Calculated properties

DFT-LDA gives Sn3S5Se (P3m1) (-2.25% biaxial strain in the (0001) plane) an average volume per atom of 21 Å³ per atom. GGA-PBE predicts that intermetallic MnHg (#221) (on the lattice of MnPd) has a density of states within about 0.2 eV of the Fermi energy of 0.861 states/eV per atom, a ⟨vF⟩ of 3.508 10⁵ m/s, a spin polarization around the Fermi energy of -53.53 % and a largest atomic spin magnetic moment of 3.205 Bohr magnetons. GGA-PBEsol predicts that zinc-blende ZnO (-3% uniaxial strain along [111]) (remark: without LO-TO splitting) has a highest Γ-point phonon frequency of 395 cm^-1. In experiments on ZnO (P63mc), the highest zone-centre phonon is 552 cm⁻¹ (the silent B1 mode, at 10 K, by inelastic neutron scattering, on a single crystal). GGA-PBEsol gives ZrO2 (P42/nmc) (-2.4% biaxial strain in the (001) plane, other dimensions held) a ΔE vs. the undeformed cell of 26.07 meV atom⁻¹ and a half-trace of the in-plane stress tensor (compression negative) of -15.95 GPa. GGA-PBEsol predicts that rubidium tungstate (Rb₂WO₄) (#12) (+1.5% biaxial strain in the (001) plane) has a unit cell dimension a of 12.96 angstrom, a lattice parameter b of 6.343 angstrom, a unit-cell parameter c of 7.818 angstrom, a mass per unit volume of 4.842 g/cm^3, an average nearest-neighbor distance ⟨dNN⟩ of 2.075 angstrom and a shortest O–neighbor distance in the first coordination shell of 1.784 angstrom. Experimentally, Rb2WO4 (C2/m) has a = 12.834, b = 6.283, c = 7.851 Å (290 K, neutron powder diffraction, on the paper's own axes). SevenNet-0 (machine-learned potential) predicts that ferroelectric LiNbO3 (R3c) (started as R3c) has a heat of formation of -2.5 eV atom⁻¹. In the lab, it shows a formation enthalpy of -1342 kJ/mol (rhombohedral, powder, 298 K, oxide melt solution calorimetry with thermochemical cycle). rev-vdW-DF2 gives fcc ruthenium an average volume per atom of 14 Å³ per atom. Experiment gives Ru (P63/mmc) a volume of 13.55 Å³/atom (diffraction). MACE-MPA-0 (machine-learned potential) gives La2Ru3Fe3Si4 (P2/m) (-1.5% uniaxial strain along [010]) an average volume per atom of 16 Å³ per atom. optB88-vdW predicts that Mg₂CdWSe₆ (magnesium cadmium tungsten selenide) (#44) (remark: doubtful: the gap is so narrow that the bands may be inverted) has an average electron effective mass of 0.29 m_0. rev-vdW-DF2 predicts that SnPbSSe (P3m1) has a mass per unit volume of 5.397 g/cm^3, an average nearest-neighbor distance ⟨dNN⟩ of 2.805 angstrom, a unit cell dimension a of 5.034 angstrom, a unit-cell parameter c of 6.127 angstrom and an average Sn-site bond length (4 nearest neighbors) of 2.859 angstrom. MACE-MPA-0 (machine-learned potential) predicts that TiGeSiO6 (P2) (-3.6% uniaxial strain along [001]) has an average volume per atom of 17 Å³ per atom. SevenNet-l3i5 (machine-learned potential) gives Ta₄VC₅ (tantalum vanadium carbide) (#166) an average volume per atom of 11 Å³ per atom. GGA-PBEsol gives barium hydride (BaH₂) (#225) a heat of formation of -0.5 eV atom⁻¹. Experiment gives BaH2 (α, PbCl2 type, Pnma) a formation enthalpy of -172 kJ/mol (298 K). GGA-PBEsol gives CrHf₄NbN₆ (chromium hafnium niobium nitride) (#164) a total magnetic moment per atom of 0.2 Bohr magnetons per atom. PBE+D3(BJ) gives WMoS₂Se₂ (#156) (-4.5% biaxial strain in the (0001) plane) a lowest optical phonon frequency at Γ (imaginary shown as negative) of 33.83 cm^-1, a mean electronic dielectric constant ε∞ of 13.37 and a n_avg (long-wavelength limit, mean over directions) of 3.656. GGA-PBEsol predicts that InAlP₂ (indium aluminum phosphide) (#115) (-1% biaxial strain in the (001) plane) has a calculated electronic band gap of 1.4 eV. Measurements on Al0.5In0.5P (alloy, F-43m) find a smallest direct gap of 2.69 eV (film, 5 K).